Sn4PoSe3 [Pm-3m], (310) surface by r2SCAN+rVV10 (remark: perhaps lowered by a distortion) => surface energy 0.26 J/m2
MnFeTe2 (110) [#51] by r2SCAN+rVV10 => surface energy 0.50 J/m2
LaF3 [#164] by r2SCAN => calculated band gap 7.46 eV; vs experimental value: LaF3 (P-3c1): optical gap 10.1 eV (295 K, synchrotron VUV absorption edge)
BaMgSb2 [#187] by r2SCAN+rVV10 => density 4.91 g/cm³, energy above competing phases 232 meV/atom, cohesive energy 3.11 eV/atom, states at Fermi level 0.22 per eV per atom
KLaVWO6 (0001) [#148] by r2SCAN => surface energy 1.26 J/m2
ZnSc2CrO6 [#14] by r2SCAN+U => volume 11.0 Å³/atom
Ag4RuO5 [P4/mbm] by HSE06 => formation energy -0.27 eV/atom
Hf2Si3Bi2 [#2] by r2SCAN+rVV10 => calculated band gap 0.00 eV
ScHfCr3As5 [#160] by r2SCAN => shear modulus 70 GPa, Young's modulus 171 GPa
Cd17Br32 [#166] by r2SCAN+rVV10 => shear modulus 10 GPa, Young's modulus 27 GPa
HgBeSe2 [#29] by r2SCAN+rVV10 => volume 22.1 Å³/atom
Ba2CuCoN2 [#11] by r2SCAN => formation energy -0.51 eV/atom
BiSc2O5 [#14] by r2SCAN+rVV10 => calculated least direct gap 0.82 eV
Ge4Te [#63] by r2SCAN+rVV10 => bulk modulus 44 GPa
PtCu2P2 [#7] by r2SCAN+rVV10 => volume 14.0 Å³/atom
TiRuO4 [#31] by r2SCAN+U => density 5.59 g/cm³, energy above competing phases 36 meV/atom
Nb5CuB3 [#26] by r2SCAN => calculated band gap 0.00 eV
ZnWN2 [#186] by r2SCAN => formation energy -0.44 eV/atom
TlBaF5 [#57] by G₀W₀@r2SCAN, before the exciton => calculated band gap by G0W0, before the exciton 6.29 eV
Mg2FeInMo2O8 [#44] by r2SCAN+U => density 5.47 g/cm³
CaVC [#62] by r2SCAN => formation energy -0.04 eV/atom
Co3Ni4Pt [#47] by r2SCAN => largest atomic moment 2.09 μB, magnetisation 1.20 T, size of the spin polarisation at Fermi level 64 %, lead of parallel spins over the best other order 97 meV per magnetic atom
MgC2 [#136] by HSE06 => calculated band gap 3.77 eV
PbBiFeMoO6F [Cc] by r2SCAN+rVV10 => largest atomic moment 3.77 μB, magnetisation 0.00 T, lead of parallel spins over the best other order -102 meV per magnetic atom